HISS run on CaCuP (P63/mmc) (remark: without LO-TO splitting) finished: maximum zone-center phonon frequency (no LO-TO splitting) = 298 cm-1
rev-vdW-DF2 run on 1T-hafnium(IV) sulfide, +0.75% isotropic strain within the (0001) plane (remark: without LO-TO splitting) finished: maximum zone-center phonon frequency (no LO-TO splitting) = 324 cm-1 [expt.: unstrained HfS2 (P-3m1): highest zone-centre phonon 336 cm⁻¹ (single crystal, Raman scattering)]